Calculated properties

We ran PBE on SnGe7Si4 in Cm (-2.25% biaxial strain in the (010) plane, other dimensions held) (remark: doubtful) and found that its energy relative to the unstrained structure is 13.48 meV atom⁻¹. When orthorhombic ordered In0.5Ga0.5P0.5Sb0.5 in Pmm2, No. 25 is calculated with PBEsol (remark: without LO-TO splitting), the highest Γ-point phonon frequency is 300 cm-1. We ran AM05 on tetragonal MnFeAl2Sn2 in P-4m2, No. 115 ((001)-plane biaxial strain: -2.4%) and found that its net magnetic moment μ is 0.39 μ_B/atom. When FeSi-type MnSi (ε_[110] = +3%, uniaxial) is calculated with LAK, the net magnetic moment μ is 1.05 μ_B/atom. In experiments on unstrained MnSi (B20, P213), the saturation moment per atom is 0.2 μB (spontaneous moment per Mn; helimagnetic in zero field). We ran PBE on orthorhombic ordered W0.5Mo0.5Ge0.5Si1.5 in Amm2, No. 38 (ε_[001] = -2.25%, uniaxial) and found that its largest W–ligand distance in the first coordination shell is 2.663 Å and its average Poisson strain is 0.406 %. When LuAgNF in R3m is calculated with HSE06@PBE, the theoretical lowest direct band-gap energy E_dir is 2.128 eV. When 24R-SiC is calculated with LDA, the mean atomic volume is 10.2 Å³/atom. When it is measured, the volume is 10.37 Å³/atom (24-layer polytype, diffraction). When trigonal TaMoSe3Te in P3m1, No. 156 (ε_[1-100] = -1.5%, uniaxial) is calculated with rev-vdW-DF2, the electronic density of states near the Fermi level (within about 0.2 eV) is 0.634 states/eV per atom, the energy relative to the unstrained structure is 2.054 meV atom⁻¹ and the tension-positive uniaxial stress is -1.682 GPa.